Calculations on BaY2S2Se2 [Cccm] with DFT (PBEsol) yield a conduction-band effective mass of 0.62 mₑ.

With DFT (PBEsol), we obtain for BaSr2S3 [Immm] (remark: doubtful) a conduction-band effective mass of 0.41 mₑ.

With r2SCAN+rVV10, we obtain for BaCaSe6 [Amm2] a heat of formation of -1.04 eV atom⁻¹.

In experiments on unstrained MgSe (zinc blende, F-43m), the band gap is 4.05 eV (300 K). With QSGW, we obtain for rock-salt MgSe [Fm-3m] (-3% biaxial strain in the (001) plane) a calculated minimum vertical band gap of 4.748 eV.

With r2SCAN+SOC, we obtain for Ti2Ru3Al [P4/mmm] (ε_biax = +3.6% in the (001) plane, all other strains zero) (remark: doubtful) a mean density of states in a window of roughly ±0.2 eV centred on E_F of 0.476 states/eV per atom.

With DFT-LDA, we obtain for In5Sn [Cmmm] (remark: doubtful: it includes the strain energy of another functional's geometry) a heat of formation of 0.02 eV atom⁻¹.

With HSE06 hybrid DFT, we obtain for Sr4BaS5 [I4/mmm] (remark: without LO-TO splitting) a highest phonon wavenumber at q = 0 (without LO–TO splitting) of 267 cm^-1.

With optB88-vdW, we obtain for AgZn2GaTe4 [I-42m] (remark: doubtful: it includes the strain energy of another functional's geometry) a heat of formation of -0.34 eV atom⁻¹.

With PET-OMat-S (machine-learned potential), we obtain for ZrAuCd2 [P4/mmm] a c44 of 46.59 GPa and a ν_VRH of 0.387.

With r2SCAN+D3(BJ), we obtain for BeZn3SeTeS2 [Pmm2] an ε_∞ (isotropic average) of 6.226 and a static refractive index n(0) averaged over directions of 2.495.

Calculations on Hf2TiS5Se [Cm] with rVV10 yield a volume per atom of 22.2 Å³/atom.

As measured, unstrained WSi2 (I4/mmm) has a volume of 13.48 Å³/atom (diffraction). Calculations on hexagonal WSi2 [P6_222] (+1% axial strain in the [1-100] direction) with MACE-MPA-0 (machine-learned potential) yield a volume per atom of 13.5 Å³/atom.

Calculations on KGaO2 [P-3m1] with DFT (PBEsol) (remark: without LO-TO splitting) yield a highest phonon wavenumber at q = 0 (without LO–TO splitting) of 539 cm^-1.

Calculations on Sc4InAl3N8 [R3m] with DD-r2SCANH yield a calculated bandgap of 1.56 eV.

Calculations on W5Mo [Cmmm] with N12 yield a volume per atom of 15.7 Å³/atom.

With RPA@r2SCAN, we obtain for TiW4 [R-3m] a heat of formation of -0.06 eV atom⁻¹.

Calculations on InAl2N3 [P-3m1] (-0.8% axial strain in the [11-20] direction) with SG4 yield a strain energy per atom of 0.805 meV per atom and a σ (uniaxial, tension positive) of -3.200 GPa.

When LaPO4 (P21/c) is measured, the volume is 12.79 Å³/atom (diffraction). Calculations on LaPO4 [I41/a] with SevenNet-l3i5 (machine-learned potential) yield a volume per atom of 12.6 Å³/atom.

Calculations on AgAlSiTe4 [I-4] with PET-OMAD-S (machine-learned potential) yield a volume per atom of 29.6 Å³/atom.

With DFT (PBEsol), we obtain for La2PtAu [Amm2] a ν_VRH of 0.402, a polycrystalline longitudinal sound velocity of 3.135 km s⁻¹, a transverse sound velocity v_t of the polycrystalline aggregate of 1.268 km s⁻¹ and a Debye temperature derived from elastic moduli of 145.3 K.

With DFT (PBEsol), we obtain for ScInSe2 [P6_3/mmc] (-1% biaxial strain parallel to (0001)) (remark: without LO-TO splitting) a highest phonon wavenumber at q = 0 (without LO–TO splitting) of 297 cm^-1.

Calculations on Ru2Pt [Immm] with PBEsol+DMFT yield a calculated bandgap of 0.00 eV.

Calculations on CsRbAl2S4 [C2] with r2SCAN+D4 yield a heat of formation of -1.58 eV atom⁻¹.

Calculations on low-pressure Mg3BN3 (+0.75% biaxial strain parallel to (0001)) with r2SCAN meta-GGA yield a strain energy per atom of 0.959 meV per atom and a direction-averaged in-plane stress σ_ip (positive for tension) of 1.631 GPa.

Calculations on NbAs [R3m] with DFT (PBEsol) yield a resistivity–mean free path product in the basal plane of 12.57 10⁻¹⁶ Ω m² and a c-axis resistivity scaling figure of merit (ρ_0λ) of 40.16 10⁻¹⁶ Ω m².

Calculations on CaThF6 [Fm-3m] with r2SCAN meta-GGA yield an ε(0) of 5.2.

With r2SCAN meta-GGA, we obtain for BeHg2Zn2Te5 [R3m] (remark: without LO-TO splitting) a highest phonon wavenumber at q = 0 (without LO–TO splitting) of 466 cm^-1.

Calculations on InSbSe2 [P4/mmm] with r2SCAN+D3(BJ) yield a volume per atom of 25.4 Å³/atom.

Calculations on V3Au2 [I4/mmm] with DFT (PBEsol) yield a volume per atom of 14.5 Å³/atom.

Calculations on Y2PbSnO6 [R-3] with TM (remark: doubtful) yield a hole effective mass (harmonic mean over directions) of 9.253 mₑ.

With r2SCAN meta-GGA, we obtain for SiGe [P-3m1] (+1.5% biaxial strain parallel to (0001)) a volume per atom of 21.9 Å³/atom.

Calculations on Na2SrPbBr6 [R3] with DFT (PBEsol) yield a conduction-band effective mass of 1.12 mₑ.